Simulation summary

Q: What does CAM-B3LYP give for KEuPSe4 [P21/m] (on the r2SCAN+rVV10 structure)?
A: The calculated band gap is 4.62 eV.
Experiment gives it an optical gap of 1.88 eV (at an unstated temperature).